Calculated properties

GGA-PBEsol run on Ir2PtAl3 (P4/mmm, tetragonal) finished: c33 = 266.0 GPa, c44 = 108.0 GPa, ν (Hill average) = 0.315, polycrystalline longitudinal sound velocity = 5.180 km s⁻¹, polycrystalline transverse sound velocity = 2.695 km s⁻¹, θD from the mean sound velocity = 374.4 K
HSE run on ZrCuAl (P-62m) finished: c33 = 184.1 GPa, c44 = 106.9 GPa, ν (Hill average) = 0.249, polycrystalline longitudinal sound velocity = 6.157 km s⁻¹, polycrystalline transverse sound velocity = 3.557 km s⁻¹, θD from the mean sound velocity = 460.9 K
GGA-PBEsol run on CoIr2Zn (P4mm, tetragonal) finished: c33 = 273.8 GPa, c44 = 151.5 GPa, ν (Hill average) = 0.279, polycrystalline longitudinal sound velocity = 5.005 km s⁻¹, polycrystalline transverse sound velocity = 2.772 km s⁻¹, θD from the mean sound velocity = 391.9 K
GGA-PBEsol run on NiAs-type magnesium selenide (P63/mmc, hexagonal) finished: c33 = 142.1 GPa, c44 = 30.09 GPa, ν (Hill average) = 0.270, polycrystalline longitudinal sound velocity = 5.154 km s⁻¹, polycrystalline transverse sound velocity = 2.895 km s⁻¹, θD from the mean sound velocity = 351.6 K
HSE run on Na2SiMoN4 (I-4) finished: c33 = 120.5 GPa, c44 = 62.89 GPa, ν (Hill average) = 0.248, polycrystalline longitudinal sound velocity = 6.617 km s⁻¹, polycrystalline transverse sound velocity = 3.829 km s⁻¹, θD from the mean sound velocity = 531.5 K
GGA-PBEsol run on RuZn4Cd2 (I4/mmm, tetragonal) finished: c33 = 146.6 GPa, c44 = 64.60 GPa, ν (Hill average) = 0.307, polycrystalline longitudinal sound velocity = 4.521 km s⁻¹, polycrystalline transverse sound velocity = 2.384 km s⁻¹, θD from the mean sound velocity = 311.5 K
GGA-PBEsol run on CuTa3Nb2Ru6 (P4mm, tetragonal) finished: c33 = 275.2 GPa, c44 = 83.74 GPa, ν (Hill average) = 0.369, polycrystalline longitudinal sound velocity = 5.154 km s⁻¹, polycrystalline transverse sound velocity = 2.349 km s⁻¹, θD from the mean sound velocity = 319.2 K
GGA-PBEsol run on Sc4Ag2CuAl (R-3m, rhombohedral) finished: c33 = 169.2 GPa, c44 = 32.80 GPa, ν (Hill average) = 0.326, polycrystalline longitudinal sound velocity = 5.058 km s⁻¹, polycrystalline transverse sound velocity = 2.571 km s⁻¹, θD from the mean sound velocity = 323.4 K
GGA-PBEsol run on Ta3Co2Cu (P4/mmm) finished: c33 = 302.1 GPa, c44 = 106.0 GPa, ν (Hill average) = 0.371, polycrystalline longitudinal sound velocity = 4.631 km s⁻¹, polycrystalline transverse sound velocity = 2.100 km s⁻¹, θD from the mean sound velocity = 292.8 K
r²SCAN run on Mg4Pd3Cd (R-3m, rhombohedral), at the lattice parameters of Mg4Pd3Zn finished: c33 = 191.6 GPa, c44 = 32.85 GPa, ν (Hill average) = 0.347, polycrystalline longitudinal sound velocity = 4.776 km s⁻¹, polycrystalline transverse sound velocity = 2.309 km s⁻¹, θD from the mean sound velocity = 306.4 K
HSE run on Ba2AlAgO4 (P4/mmm, tetragonal) finished: c33 = 152.4 GPa, c44 = 27.61 GPa, ν (Hill average) = 0.317, polycrystalline longitudinal sound velocity = 5.018 km s⁻¹, polycrystalline transverse sound velocity = 2.596 km s⁻¹, θD from the mean sound velocity = 345.7 K
r²SCAN run on ScPt6Cd (P4/mmm), on the lattice of ScPt6Zn finished: c33 = 355.3 GPa, c44 = 126.2 GPa, ν (Hill average) = 0.336, polycrystalline longitudinal sound velocity = 4.666 km s⁻¹, polycrystalline transverse sound velocity = 2.318 km s⁻¹, θD from the mean sound velocity = 312.3 K
GGA-PBEsol run on Ga7As4Sb3 (R3) finished: c33 = 123.5 GPa, c44 = 32.94 GPa, ν (Hill average) = 0.246, empirically predicted hardness HV = 5.583 GPa, polycrystalline longitudinal sound velocity = 4.484 km s⁻¹, polycrystalline transverse sound velocity = 2.601 km s⁻¹
rev-vdW-DF2 run on HfRuCl6 (P-31m, trigonal) finished: c33 = 79.24 GPa, c44 = 4.73 GPa, ν (Hill average) = 0.261
r²SCAN run on Ca2Ir4ZnSi3 (P-4m2, tetragonal) finished: c33 = 232.6 GPa, c44 = 50.66 GPa, ν (Hill average) = 0.339, polycrystalline longitudinal sound velocity = 4.947 km s⁻¹, polycrystalline transverse sound velocity = 2.442 km s⁻¹, θD from the mean sound velocity = 318.2 K
r2SCAN+D3(BJ) run on Bi2SSe2 (R3m, rhombohedral) finished: c33 = 36.75 GPa, c44 = 18.72 GPa, ν (Hill average) = 0.248
GGA-PBEsol run on MgZrNi (P-62m, hexagonal) finished: c33 = 124.2 GPa, c44 = 55.48 GPa, ν (Hill average) = 0.377, polycrystalline longitudinal sound velocity = 5.075 km s⁻¹, polycrystalline transverse sound velocity = 2.259 km s⁻¹, θD from the mean sound velocity = 296.0 K
HSE run on ScMo2B6 (P6/mmm, hexagonal) finished: c33 = 413.1 GPa, c44 = 210.6 GPa, ν (Hill average) = 0.205, polycrystalline longitudinal sound velocity = 9.490 km s⁻¹, polycrystalline transverse sound velocity = 5.780 km s⁻¹, θD from the mean sound velocity = 919.0 K
HSE run on Sc4GaC2Bi (P-6m2, hexagonal), at the lattice parameters of Sc4GaC2Sb finished: c33 = 213.0 GPa, c44 = 59.83 GPa, ν (Hill average) = 0.233, polycrystalline longitudinal sound velocity = 5.955 km s⁻¹, polycrystalline transverse sound velocity = 3.512 km s⁻¹, θD from the mean sound velocity = 445.9 K
HSE run on SrPtBr6 (R-3), on the lattice of SrNiBr6 finished: c33 = 48.24 GPa, c44 = 13.52 GPa, ν (Hill average) = 0.334, polycrystalline longitudinal sound velocity = 2.852 km s⁻¹, polycrystalline transverse sound velocity = 1.423 km s⁻¹, θD from the mean sound velocity = 153.2 K
HSE run on CaFeCoC2 (I-4m2, tetragonal) finished: c33 = 200.2 GPa, c44 = 33.52 GPa, ν (Hill average) = 0.252, polycrystalline longitudinal sound velocity = 7.104 km s⁻¹, polycrystalline transverse sound velocity = 4.091 km s⁻¹, θD from the mean sound velocity = 600.7 K
rVV10 run on SrBi4O6Br2 (I4/mmm) finished: c33 = 40.23 GPa, c44 = 19.83 GPa, ν (Hill average) = 0.261
GGA-PBEsol run on Nb2Pt (P4/nmm, tetragonal) finished: c33 = 343.3 GPa, c44 = 51.93 GPa, ν (Hill average) = 0.365, polycrystalline longitudinal sound velocity = 4.897 km s⁻¹, polycrystalline transverse sound velocity = 2.257 km s⁻¹, θD from the mean sound velocity = 295.4 K
GGA-PBEsol run on SrPdSb (P63/mmc) finished: c33 = 58.84 GPa, c44 = 25.65 GPa, ν (Hill average) = 0.328, polycrystalline longitudinal sound velocity = 3.717 km s⁻¹, polycrystalline transverse sound velocity = 1.879 km s⁻¹, θD from the mean sound velocity = 210.6 K
r²SCAN run on Ba6NiAu (P-31c), on the lattice of Ba6NiCu finished: c33 = 28.79 GPa, c44 = 6.64 GPa, ν (Hill average) = 0.266, polycrystalline longitudinal sound velocity = 2.271 km s⁻¹, polycrystalline transverse sound velocity = 1.282 km s⁻¹, θD from the mean sound velocity = 115.1 K
GGA-PBEsol run on CaPdP (P63/mmc, hexagonal), at the lattice parameters of SrPdP finished: c33 = 77.44 GPa, c44 = 19.14 GPa, ν (Hill average) = 0.298, polycrystalline longitudinal sound velocity = 4.621 km s⁻¹, polycrystalline transverse sound velocity = 2.480 km s⁻¹, θD from the mean sound velocity = 296.7 K
r²SCAN run on LaAu2Cd2 (I4/mmm, tetragonal), at the lattice parameters of LaAu2Zn2 finished: c33 = 221.2 GPa, c44 = 34.14 GPa, ν (Hill average) = 0.445
r2SCAN+D3(BJ) run on carbon dioxide (P42/mnm, tetragonal), at 1.5 gigapascals finished: c33 = 28.80 GPa, c44 = 13.44 GPa, ν (Hill average) = 0.327; vs measured: CO2 (Pa-3) at ambient pressure: Poisson's ratio = 0.26 (80 K)
GGA-PBEsol run on WCo2Ni (P4/mmm) finished: c33 = 435.2 GPa, c44 = 186.4 GPa, ν (Hill average) = 0.286, polycrystalline longitudinal sound velocity = 6.110 km s⁻¹, polycrystalline transverse sound velocity = 3.346 km s⁻¹, θD from the mean sound velocity = 495.2 K
HISS run on Sc4As2PSe (P4/mmm, tetragonal) finished: c33 = 221.6 GPa, c44 = 58.96 GPa, ν (Hill average) = 0.216, polycrystalline longitudinal sound velocity = 6.484 km s⁻¹, polycrystalline transverse sound velocity = 3.903 km s⁻¹, θD from the mean sound velocity = 475.1 K
optPBE-vdW run on MgZrPd2 (P63/mmc, hexagonal) finished: c33 = 193.0 GPa, c44 = 29.29 GPa, ν (Hill average) = 0.359, polycrystalline longitudinal sound velocity = 4.739 km s⁻¹, polycrystalline transverse sound velocity = 2.223 km s⁻¹, θD from the mean sound velocity = 282.7 K
r²SCAN run on delafossite YCuO2 (R-3m) finished: c33 = 287.9 GPa, c44 = 14.62 GPa, ν (Hill average) = 0.369